DFT (r2SCAN) run on Ag3AsO4 (R3c), +1% uniaxial strain along [11-20] finished: unit-cell parameter c = 10.55 Å, crystallographic density D_x = 6.611 g/cm³, average distance from each atom to its closest neighbor = 1.919 Å, min. As–1NN distance = 1.696 Å, largest As–ligand distance in the first coordination shell = 1.717 Å, average transverse strain = -0.424 % [measured: unstrained Ag3AsO4 (phase not stated): density 6.657 g/cm³ (298 K, cubic)]
DFT (LDA) run on Ca3Mg3In2Ga (P-62m) finished: heat of formation = -0.43 eV/atom
MACE-MPA-0 (machine-learned potential) run on Sc4TaCd5 (P4/mmm) finished: minimum optical phonon frequency ω_min at the Γ point (imaginary modes negative) = 49.93 cm^-1
r²SCAN-L run on Mg4Pb (P-3m1) finished: calculated band gap = 0.00 eV
DFT (r2SCAN) run on Hf4CoP (P4/mcc), -1.5% uniaxial strain along [001] finished: cell volume per atom = 17.6 A^3/atom
SevenNet-0 (machine-learned potential) run on La6GeAs2 (Amm2) finished: minimum optical phonon frequency ω_min at the Γ point (imaginary modes negative) = 32.51 cm^-1
SevenNet-l3i5 (machine-learned potential) run on cubic perovskite BaNbO3 (Pm-3m) finished: cell volume per atom = 14.3 A^3/atom [measured: volume 13.18 Å³/atom (diffraction)]
rev-vdW-DF2 run on VSSe (P63mc) (remark: not the ground state; doubtful) finished: DOS within ~0.2 eV of E_F = 0.831 states/eV per atom, arithmetic mean of the Voigt and Reuss shear moduli = 30.43 GPa, E_VRH = 74.99 GPa, C11 = 155.9 GPa, C12 = 31.11 GPa, C13 = 14.70 GPa